Calculated properties

Formula, Space group, System, Functional, Remark, Result, expt.
AlV3O6 (aluminum vanadium oxide), R3, -, SevenNet-0 (machine-learned potential), -, C44 39.69 GPa; ν (Hill average) 0.394; longitudinal wave speed cL in a polycrystal 7.279 km/s; S-wave velocity of the polycrystalline material 3.043 km/s; Debye temperature from elastic constants 471.5 K, -
diamond cubic Si, Fd-3m, -, vdW-DF2, -, calculated smallest valence-to-conduction band gap at the same k-point 2.531 eV, smallest direct gap = 3.4 eV (300 K)
SnGeSi2O8, Pm, -2% biaxial strain in the (001) plane, rigid-ion Morse (force field), -, cell volume per atom 9.2 A^3/atom, -
ZrTiN2, P2/m, +1.2% uniaxial strain along [001], GGA-PBEsol, -, a-axis lattice constant 5.360 Å; lattice parameter b 3.093 Å; c 10.43 Å; ρ_calc 6.520 g/cm^3; mean distance to the closest neighbouring atom 2.170 Å; minimum first-shell coordination distance d_min of Ti 2.117 Å, -
MnSO4, Cmcm, spins alternating (001) planes, r²SCAN+rVV10, doubtful: it includes the strain energy of another functional's geometry, total energy relative to the ferromagnetically initialized calculation -10.69 meV per Mn atom, -
cubic CdIn2S4, -, -, DFT-LDA, -, cell volume per atom 22.3 A^3/atom, volume = 22.48 Å³/atom (diffraction)
half-Heusler SnAuMg, -, +1.2% uniaxial strain along [110], GGA-PBEsol, -, ρ_calc 8.498 g/cm^3; mean distance to the closest neighbouring atom 2.777 Å; minimum first-shell coordination distance d_min of Sn 2.778 Å; longest Sn–neighbour distance in the first coordination sphere 2.790 Å; avg. transverse strain εT -0.360 %, -
TiSiO4, Cmmm, -, BLYP, -, cell volume per atom 9.7 A^3/atom, -
Ga4Te3Se, P3m1, +3% uniaxial strain along [0001], HSE06@PBE, -, calculated smallest valence-to-conduction band gap at the same k-point 1.121 eV, -
Sc3NiC4 (scandium nickel carbide), Immm, -, GGA-PBE, -, cell volume per atom 11.2 A^3/atom, -
Al-Co-Pt-Ni compound AlCoPtNi, Pmmm, +1% uniaxial strain along [001], GGA-PBEsol, -, a-axis lattice constant 3.600 Å; lattice parameter b 3.656 Å; c 3.741 Å; ρ_calc 11.45 g/cm^3; mean distance to the closest neighbouring atom 2.566 Å; minimum first-shell coordination distance d_min of Al 2.566 Å, -
Ba3ICl5, -, 2D sheet, revPBE, doubtful, conduction band minimum below the vacuum level 1.95 eV, -
Bi3Sb3SeS2Te6, -, "2D sheet, -0.8% biaxial strain in its plane", HSE06@PBE, -, calculated energy band gap 1.27 eV, -
Pb6SeS5, C2/m, +0.75% biaxial strain in the (010) plane, GGA-PBE, -, E(ε) − E(0) 0.887 meV/atom; half-trace of the in-plane stress tensor (compression negative) 0.712 GPa, -
ReSSe, P-6m2, -, PBE+D3(BJ), -, cell volume per atom 17.9 A^3/atom, -
ZnI2O6, P21, +1.5% biaxial strain in the (001) plane, PBE0@PBE, -, calculated energy band gap 5.52 eV, "unstrained ZnI2O6 (P21): band gap = 3.9 eV (powder, optical absorption edge)"
CdHgMg3Se5 (cadmium mercury magnesium selenide), Imm2, -, GGA-PBE, -, calculated energy band gap 1.12 eV, -
MoW2GeSi5, Cm, +3% uniaxial strain along [001], SevenNet-0 (machine-learned potential), -, E(ε) − E(0) 5.225 meV/atom; uniaxial stress (tension positive) 3.929 GPa, -
Ni2NBr, P3m1, -, GGA-PBEsol, -, "near-Fermi-level density of states (DOS, window half-width ≈ 0.2 eV) 1.006 states/eV per atom; mean Fermi velocity ⟨vF⟩ 2.264 10⁵ m/s", -
Cu2O, Pn-3m, -, PET-OMat-S (machine-learned potential), -, lowest zone-center optical phonon frequency (negative if imaginary) 43.53 cm-1, -
hexagonal GeSb4Te7, -, +4.5% shear strain between [11-20] and [0001], rev-vdW-DF2, doubtful: the gap is so narrow that the bands may be crossed or inverted, calculated energy band gap 0.08 eV, "GeSb4Te7 (amorphous): optical gap = 0.5 eV (film, optical transmission)"
PNbO4, Cmmm, -, GGA-PBE, doubtful: it includes the strain energy of another functional's geometry, E_f -1.96 eV per atom, -
CdZrN2 (cadmium zirconium nitride), R-3m, on the lattice of SrZrN2, GGA-PBE, -, lowest zone-center optical phonon frequency (negative if imaginary) -67.12 cm-1, -
Cu-Ni-Sn compound Cu5NiSn2, Pm, -, GGA-PBEsol, -, "near-Fermi-level density of states (DOS, window half-width ≈ 0.2 eV) 0.339 states/eV per atom", -
WReO6 (tungsten rhenium oxide), P4/mmm, -, PET-OMat-S (machine-learned potential), without LO-TO splitting, highest phonon wavenumber at q = 0 (without LO–TO splitting) 886 cm-1, -
W-Mo-Fe compound W3MoFe8, P3m1, -, SevenNet-0 (machine-learned potential), -, cell volume per atom 12.2 A^3/atom, -
InAuN2, R-3m, -, vdW-DF-cx, -, calculated energy band gap 0.00 eV, -
CuSrH3 (copper strontium hydride), Pm-3m, on the lattice of CuBaH3, WC, -, "near-Fermi-level density of states (DOS, window half-width ≈ 0.2 eV) 0.060 states/eV per atom", -
La4LuSc3O12 (lanthanum lutetium scandium oxide), P-1, +1.5% shear strain between [010] and [100], r2SCAN meta-GGA, -, mean distance to the closest neighbouring atom 2.166 Å; minimum first-shell coordination distance d_min of Sc 2.082 Å; longest Sc–neighbour distance in the first coordination sphere 2.154 Å, -
W2Ta2Se5Te3, P3m1, -, DFT-LDA, -, "near-Fermi-level density of states (DOS, window half-width ≈ 0.4 eV) 0.409 states/eV per atom", -
rock-salt YAs, -, -, PET-OMAD-S (machine-learned potential), -, cell volume per atom 23.8 A^3/atom, volume = 24.21 Å³/atom (diffraction)
PtNiSi (platinum nickel silicide), P63/mmc, at 2.5 GPa, GGA-PBEsol, -, cell volume per atom 12.3 A^3/atom, -